Computed values

Within HSE06@PBE, Ca2SbCl (No. 156) is found to have a calculated band gap of 1.90 eV.

a (100)-oriented TiSi surface (No. 65) (3.6 Å thick) was studied in PBEsol (remark: doubtful), where its density of states within about 0.2 eV of the Fermi level equals 0.988 states/eV per atom.

a (100)-oriented VNb2N3 surface (No. 31) (7.3 Å thick) was studied in RPBE, where its work function equals 3.86 eV.

A sheet of In6Se5S (Cm) (1 layer) was studied in PET-OMat-S+D3(BJ) (machine-learned potential), where its formation energy equals -0.44 eV/atom.

Within PBE, ordered InSb0.75P0.25 (No. 215) (remark: doubtful) is found to have a shear modulus (Hill average) of 15.18 GPa, a Young's modulus (Hill average) of 40.52 GPa, a highest zone-centre vibration of the computed cell of 253.9 cm⁻¹, a Poisson's ratio (Hill average) of 0.335, a Vickers hardness (empirical estimate) of 2.292 GPa and a longitudinal speed of sound in a polycrystal of 3.409 km/s.

Within LDA, a substitutional tin impurity at the germanium site in Si2CGe (No. 156) (1/9 substitution) is found to have a density of states within about 0.4 eV of the Fermi level of 0.214 states/eV per atom.

Within EAM (force field), L10 PtNi (No. 123) is found to have a volume of 12.6 Å³/atom.

A substitutional cobalt impurity at the nickel site in vaesite (NiS2) (1/8 substitution) was studied in PBE, where its density of states within about 0.4 eV of the Fermi level equals 0.728 states/eV per atom.

Neutral antisite gallium on the phosphorus sublattice (site 2 of 5) in ordered In0.8Ga0.2P (No. 8) (supercell of 30 atoms) was studied in PBEsol (remark: doubtful: the moment doesn't fit the electron count, so bands are partly filled on this k-mesh), where its net spin moment of the cell equals 0.667 μB and its largest spin moment on one atom equals 0.107 μB.

Within HSE06+D3(BJ), a (10-10)-oriented 2H-CuGaO2 surface (No. 194) (7.9 Å thick) is found to have a calculated smallest direct gap of 2.588 eV. In experiments on bulk CuGaO2 (Pna21), the band gap is 1.47 eV (powder, diffuse reflectance absorption edge).

Within PBEsol, a substitutional aluminum impurity at the silicon site (site 2 of 4) in IrNi3Si4 (No. 6) (with 25% aluminum) is found to have a density of states within about 0.4 eV of the Fermi level of 0.279 states/eV per atom.

Neutral antisite lanthanum on the gadolinium sublattice in GdLaO3 (No. 156) (+1% biaxial strain in the (0001) plane, 30-atom supercell) was studied in PBE, where its mean outward shift of the defect site's first shell of neighbours equals 0.058 Å and its largest shift of a host atom equals 0.064 Å.

Within LDA, a sheet of BN (P-6m2) (2 layers) is found to have a calculated band gap of 4.32 eV. Measurements on BN (P-6m2) find an optical gap of 6.15 eV (nanostructure, 1 layer, 4 K, deep-UV reflectance contrast).

Within PBE, a substitutional aluminum impurity at the titanium site (site 4 of 4) in TiO2 (No. 5) (with 25% aluminum) is found to have a net spin moment of the cell of 1 μB and a largest spin moment on one atom of 0.376 μB.

Within rev-vdW-DF2, SbBN2 (No. 164) is found to have a lattice constant a of 2.861 Å and a lattice constant c of 15.84 Å.

Within PBE, the (110) surface of Ge (Ia-3) (7.4 Å film, hydrogen-capped) (remark: doubtful: it includes the strain energy of another functional's geometry) is found to have a surface energy relative to the bulk and H2 molecules of 0.225 J/m².

Within LDA, a nanosheet of SnVS4 (No. 10) (1-layer) (remark: doubtful: the cell's symmetry or starting geometry may have kept it from a lower structure) is found to have a density of states within about 0.2 eV of the Fermi level of 0.469 states/eV per atom and a spin polarisation near the Fermi level of 42.29 %.

A nanosheet of ordered W0.5Mo0.5Se1.5Te0.25S0.25 was studied in PBE, where its mean distance to the nearest neighbour equals 2.514 Å, its height between the outermost atoms equals 3.615 Å, its lattice constant a equals 6.647 Å, its lattice constant b equals 11.53 Å, its mean distance from Te to its 3 nearest neighbours equals 2.720 Å and its mean distance from S to its 3 nearest neighbours equals 2.414 Å.

ordered Mo0.5W0.5Si2 (No. 65) was studied in PBEsol, where its lattice constant a equals 4.522 Å, its lattice constant b equals 7.822 Å and its lattice constant c equals 4.524 Å.

a (11-20)-oriented NbVCN surface (No. 156) (8.7 Å thick) was studied in AM05, where its work function equals 3.40 eV.

a (10-10)-oriented ZnO surface (5.6 Å thick) was studied in PW91, where its ionization energy equals 5.98 eV. Experiment gives it an ionisation energy of 8 eV ((10-10) face).

Within HSE06@PBE, a nanosheet of Sb2SSeTe (No. 160) (1-layer) (remark: doubtful) is found to have an ionization energy of 5.97 eV.

NiNa2O2 (No. 164) was studied in PBEsol (remark: doubtful: the moment doesn't fit the electron count, so bands are partly filled on this k-mesh), where its largest spin moment on one atom equals 1.005 μB.

Br substituting for Te in W2S3Te (Pmn21) (1 in 4) was studied in rev-vdW-DF2, where its substitution energy equals 0.29 eV.